Computed values

1. BAl2P2As (Imm2, #44): DFT (PBE) cell volume per atom 18.4 Å3/atom
2. zinc silicon nitride (ZnSiN2) (R3m, #160): PET-MAD-S 1.6 (machine-learned potential) bulk modulus 186 GPa
3. aurous sulfide (Au2S) (Pn-3m, #224), under 6 GPa pressure: DFT (PBEsol) (remark: doubtful) cell volume per atom 22.9 Å3/atom [experimental value: Au2S (Pn-3m) at ambient pressure: volume = 21.09 Å³/atom (diffraction)]
4. HfZrC2 (hafnium zirconium carbide) (R-3m, #166), biaxial ε∥ = +2%, (0001) plane: r2SCAN meta-GGA (remark: without LO-TO splitting) highest Γ-point phonon frequency 667 cm^-1
5. Cd2Zn2SeSTe2 (P3m1, #156): HSE06@PBE computed Eg^dir 1.496 eV
6. Ca2OsO4 (calcium osmium oxide) (Cmce, #64): r2SCAN meta-GGA cell volume per atom 12.8 Å3/atom
7. Hf2Ti3SiCN3 (Imm2, #44), under 6 GPa pressure: DFT (PBE) cell volume per atom 12.4 Å3/atom
8. SnSiO4 (I41md, #109), +1% uniaxial deformation along [001], cell otherwise fixed: DFT (PBE) hole conductivity effective mass (directional harmonic mean) 1.461 m₀, E_strain 1.639 meV/atom, uniaxial tensile stress (negative in compression) 5.260 GPa
9. SiGe (Pnma, #62), [010] axis strained uniaxially by +3%: DFT (PBE) cell volume per atom 22.5 Å3/atom
10. InGa2AlSb4 (indium gallium aluminum antimonide) (Cm, #8), [100] axis strained uniaxially by +1.5%: DFT (PBE) unit cell dimension a 15.05 angstrom, lattice parameter b 4.462 angstrom, c-axis length 7.728 angstrom, calculated density 4.998 g cm⁻³, mean NN distance 2.720 angstrom, minimum first-shell distance around Al 2.712 angstrom
11. TaMoN2 (P63/mmc): rSCAN enthalpy of formation -0.82 eV atom⁻¹
12. Ge3As4 (I-43d, #220): SevenNet-l3i5+D3(BJ) (machine-learned potential) (remark: without LO-TO splitting) highest Γ-point phonon frequency 234 cm^-1
13. beta-mercuric sulfide (F-43m, #216): r2SCAN meta-GGA cell volume per atom 26.2 Å3/atom [experimental value: volume = 25.05 Å³/atom (diffraction)]
14. La2HgPbSi2 (lanthanum mercury lead silicide) (Imm2, #44), [100] axis strained uniaxially by +1.5%: PW91 computed VBM–CBM gap 0.00 eV
15. half-Heusler DyPtBi, biaxial ε∥ = -1.5%, (001) plane: DFT (PBE) mean in-plane stress σ∥ (positive = tensile) -2.035 GPa
16. Cs4SnS4 (cesium tin sulfide) (P-43m, #215): rSCAN (remark: doubtful: it includes the strain energy of another functional's geometry) enthalpy of formation -1.16 eV atom⁻¹
17. TiWCN (R3m, #160): r²SCAN+rVV10 (remark: doubtful: it includes the strain energy of another functional's geometry) enthalpy of formation -0.84 eV atom⁻¹
18. 2H-barium manganite (P63/mmc, #194), opposite spins on successive (0001) layers: LAK computed Eg^dir 2.814 eV
19. Co-Ru compound CoRu (Pm-3m, #221): PET-OMat-S (machine-learned potential) enthalpy of formation 0.33 eV atom⁻¹
20. ScBN2 (Amm2): rev-vdW-DF2 minimum optical phonon frequency ω_min at the Γ point (imaginary modes negative) 70.41 cm^-1
21. LaLuAl2O6 (P-3m1): SevenNet-0 (machine-learned potential) minimum optical phonon frequency ω_min at the Γ point (imaginary modes negative) 85.01 cm^-1
22. MnCo2Ge (manganese cobalt germanide) (Fm-3m, #225): DFT (PBE) magnetic moment 1.25 Bohr magnetons per atom [experimental value: saturation moment per atom = 1.28 μB]
23. CoNiSi4 (cobalt nickel silicide) (P4/mmm, #123), under 6 GPa pressure: DFT (PBEsol) (remark: without LO-TO splitting) highest Γ-point phonon frequency 455 cm^-1
24. Ru-Co-Sn compound Ru2CoSn (Fm-3m, #225): DFT (PBEsol) Debye temperature derived from elastic moduli 357.2 K
25. PdNi3Si2 (palladium nickel silicide) (P-3m1, #164): SevenNet-0 (machine-learned potential) G_VRH 34.67 GPa, Young's modulus (Voigt–Reuss–Hill average) 98.74 GPa, elastic stiffness c11 289.1 GPa, elastic stiffness c12 238.4 GPa, elastic stiffness c13 158.1 GPa, elastic stiffness c33 281.6 GPa
26. GeSiO4 (P21, #4), biaxial ε∥ = +3%, (001) plane: HSE06@PBE computed VBM–CBM gap 6.22 eV
27. WSn3Se8 (P-3m1): rev-vdW-DF2 computed VBM–CBM gap 0.00 eV
28. OsIrSe4 (P2/m): rVV10 unit cell dimension a 5.310 angstrom, lattice parameter b 3.693 angstrom, c-axis length 6.491 angstrom, calculated density 9.111 g cm⁻³, mean NN distance 2.533 angstrom, conventional unit-cell parameter β 90.11 deg
29. RuMo3N4 (P63mc), at 5 GPa: r2SCAN meta-GGA DOS near EF (about ±0.4 eV) 0.335 states/eV per atom
30. BaSnHf2O6 (barium tin hafnium oxide) (P4/mmm, #123): DFT (PBEsol) calculated density 8.386 g cm⁻³, mean NN distance 2.226 angstrom, unit cell dimension a 4.126 angstrom, c-axis length 8.246 angstrom, ⟨dNN⟩ (Hf site, 6-fold coordination) 2.063 angstrom
31. scandium aluminate (ScAlO3), 2D sheet: HSE06 hybrid DFT (remark: doubtful) valence band maximum below the vacuum level 9.04 eV
32. Fe3NiTi2O8 (iron nickel titanium oxide) (C2/c, #15): PBE+U enthalpy of formation -2.34 eV atom⁻¹